DFT (r2SCAN) predicts that monoclinic GaAl2B3P6 [Cm, No. 8] (remark: doubtful: it includes the strain energy of another functional's geometry) has a ΔE_mix vs. R3m GaBP2 and R3m AlBP2 of -0.057 meV per atom.
DFT (r2SCAN) predicts that a neutral vacancy on the sulfur sublattice (V_S) in trigonal ordered W0.5Mo0.5S0.5Te1.5 [P3m1, No. 156] (relative to the pure elements, supercell of 24 atoms) (remark: doubtful: it includes the strain energy of another functional's geometry) has a formation enthalpy of 3.5 eV.
DFT-LDA predicts that a phosphorus-on-selenium substitution (P_Se) in pseudocubic In2CdSe4 (1 of 16 replaced) (remark: doubtful) has a calculated largest gap near E_F of 0.324 eV. In experiments on undoped In2CdSe4 (P-42m), the band gap is 1.55 eV (photocurrent spectral response in a photoelectrochemical cell).
PBE+D3(BJ) predicts that a sheet of InGa2AlS6 [Cm] (1 layer) (remark: doubtful) has an electron affinity χ of 5.2 eV.
HSE06@PBE gives a (100)-oriented tetragonal AlGa2P2As surface [I-4m2, No. 119] (7.8-Å-thick slab) a calculated minimum direct energy gap of 2.384 eV.
DFT (PBE) gives a (001)-oriented ramsdellite MnO2 surface [Pnma, No. 62] (4.6-Å-thick slab) (remark: not the ground state) a magnetic moment of 1.0 μB per atom.
DFT (PBEsol) gives HfZr2TiO8 [Pm] an average nearest-neighbor distance around Zr (CN = 5) of 2.029 Å.
DFT-LDA predicts that CrGeTe2 [Pnnm] has a magnetic moment of 1.0 μB per atom.
DFT-LDA predicts that a (10-10)-oriented trigonal Zr2HfN3 surface [P-3m1, No. 164] (11.0-Å-thick slab) has a surface energy γ of 3.0 J m-2.
rev-vdW-DF2 predicts that a (110)-oriented zinc-blende ZnSe surface [F-43m, No. 216] (17.9-Å-thick slab) has an ionisation energy of 5.8 eV. As measured, the (110) surface of ZnSe (F-43m) has an ionisation energy of 6.82 eV ((110) face, photothreshold).
DFT (PBE) gives the (10-10) surface of wurtzite InN [P63mc] (12.3 Å film) a surface energy γ of 1.2 J m-2.
DFT (PBE) predicts that C substituting for B in orthorhombic OsB2 [Pmmn] (12.5% C) has a density of states within about 0.4 eV of the Fermi energy of 0.256 states/eV per atom.
DFT (PBEsol) predicts that C substituting for N (next to 4 Si) in GeSi5N8 [R-3m] (12.5% C) (remark: doubtful) has a M_tot per cell of 0.425 μ_B and a maximum site-projected spin moment of 0.225 μ_B.
SCAN gives Au substituting for Hg in CsCl-type LiHg [Pm-3m] (1 in 16) a density of states within about 0.4 eV of the Fermi energy of 0.297 states/eV per atom.
DFT (PBE) predicts that orthorhombic ordered CrTa0.5Nb0.5O4 [Imm2, No. 44] (remark: doubtful: it includes the strain energy of another functional's geometry) has a ΔE_mix vs. I41md CrTaO4 and I41md CrNbO4 of 0.264 meV per atom.
DFT (PBEsol) gives a free-standing 2D crystal of ordered AlTe0.5Se0.5 a cell parameter a of 3.898 Å, a b lattice parameter of 20.15 Å and a thickness between the outermost atoms of 5.273 Å.